Calculated properties

crystal & space group & case & functional & remark & result & expt. \\
\hline
GeNi$_4$Si$_2$SnTi$_4$ & Pm & - & PBEsol & - & volume 13.8 Å³ per atom & - \\
MgPbSeTe & R3m & neutral Se-site vacancy, 28-atom supercell, referenced to the pure elements & PET-OMAD-S (machine-learned potential) & - & formation energy 2.64 eV & - \\
Cl$_2$HfN$_2$Ti & P2$_1$/m & two-dimensional (2D) nanosheet, 1-layer-thick film & HSE06 & - & calculated smallest direct gap 2.199 eV & - \\
ZnSiN2 & R3m & neutral Li interstitial, 28-atom cell, from the pure elements & PBE & - & formation energy 0.53 eV & - \\
neighborite (F$_3$MgNa) & - & - & r2SCAN & - & lattice constant a 5.483 Å; lattice constant b 7.622 Å; lattice constant c 5.319 Å; density 3.116 g/cm³; mean distance to the nearest neighbour 2.039 Å; shortest distance between two atoms 1.979 Å & a = 5.482, b = 7.644, c = 5.338 Å (150 K, diffraction, on the paper's own axes), density 3.058 g/cm³ (orthorhombic perovskite, 298 K) \\
OSn & - & F replacing O in a sheet, F doping level: 25% & PBEsol & - & work function 3.07 eV & - \\
Ge2Sb2Te5 & Cm & (010) surface, 6.0 Å film & vdW-DF-cx & - & electron affinity 3.90 eV & - \\
PdSn & Pnma & (100) face, t$_{film}$ = 12.3 Å & SCAN & - & work function 4.47 eV & - \\
MoTa$_3$W$_4$ & Pm & - & r2SCAN & - & volume 17.0 Å³ per atom & - \\
MnP-type PdSi & Pnma & - & PBEsol & - & lattice constant a 5.545 Å; lattice constant b 3.452 Å; lattice constant c 6.076 Å; density 7.681 g/cm³; mean distance to the nearest neighbour 2.430 Å; mean distance from Si to its 8 nearest neighbours 2.566 Å & a = 5.599, b = 3.381, c = 6.133 Å (diffraction, on the paper's own axes), density 7.62 g/cm³ (MnP type, X-ray density) \\
SnCuS2 & P4mm & sheet, 1 layer & rev-vdW-DF2 & doubtful & density of states within about 0.2 eV of the Fermi level 0.272 states/eV per atom & - \\
GaNbSi$_2$ & P2$_1$ & - & MACE-MPA-0 (machine-learned potential) & - & formation energy -0.16 eV per atom & - \\